First-principles data

| crystal | space group | method | calculated band gap [eV] | expt. |
|---|---|---|---|---|
| Be2SiS4 | P-42m | HSE06 | 3.17 | - |
| LiVO3 | R3c | HSE06 | 3.76 | LiVO3 (C2/c): band gap 3.1 eV (powder, 295 K, diffuse reflectance) |
| NaGa3N3H | R3m | HSE06 | 0.91 | - |
| MgTc(BO3)2 | R-3 | r²SCANh | 3.19 | - |
| zircon-type HfSiO4 | - | DD-r²SCANH with spin-orbit coupling | 8.62 | HfSiO4 (amorphous): band gap 6.0 eV |
| Ge2Si | P43212 | r²SCANh | 1.52 | - |
| KYHf3CN4 | R3m | HSE06 | 0.84 | - |
| Ti3GeO8 | P-4m2 | HSE06+D3 | 3.68 | - |
| TlBa2PbTi2Nb2O12 | P-4m2 | r2SCAN | 0.00 | - |
| Li2Sr2Ca2Ge2Te4Se3 | R-3m | HSE06 | 1.94 | - |
| MgBe2Cl6 | I-42d | HSE06 | 7.35 | - |
| NaAlTe2 | C2/c | HSE06 | 2.45 | - |
| Ac2ScAlO6 | C2/m | HSE06 | 5.56 | - |
| LiCuO | I41/acd | DD-r²SCANH with spin-orbit coupling | 3.26 | - |
| Ge2Te3 | R-3 | r²SCAN+D4 | 1.03 | - |
| ZnAs | Pbca | HSE06 | 0.90 | band gap 0.9 eV (diffuse reflectance) |
| MoFe2Si5 | P-4n2 | HSE06 | 0.77 | - |
| SrMg2Si2 | I4/mmm | r²SCANh | 0.00 | - |
| LaBiTe | P4/nmm | r²SCAN+rVV10 | 0.00 | - |
| CaSnSe2 | I41/amd | r²SCANh | 1.08 | - |
| scheelite-type CaMoO4 | - | HSE06 | 5.07 | band gap 3.87 eV (powder, optical band gap) |
| AgBiO2 | C2/c | r²SCANh | 2.02 | - |
| ilmenite CdTiO3 | R-3 | r²SCANh | 4.42 | CdTiO3 (R-3): band gap 3.98 eV (film, 125.07 nm, UV-Vis transmission) |
| Mo2IrB6 | Cmcm | HSE06 | 0.00 | - |
| BeAl3As3Te | R3m | DD-r²SCANH with spin-orbit coupling | 2.15 | - |
| BaZnSnWO6 | R3m | HSE06 | 3.28 | - |
| Gd3AsO3 | C2/m | HSE06 | 1.83 | - |
| GaSiCN | P3m1 | HSE06 | 3.93 | - |
| SnGeO3 | R-3 | TASK | 3.97 | - |
| delafossite CuAlO2 | R-3m | r²SCAN+U | 2.56 | - |
| LaAgO2 | P63/mmc | HSE06 | 4.24 | - |
| SrSe3 | Aea2 | HSE06 | 1.08 | - |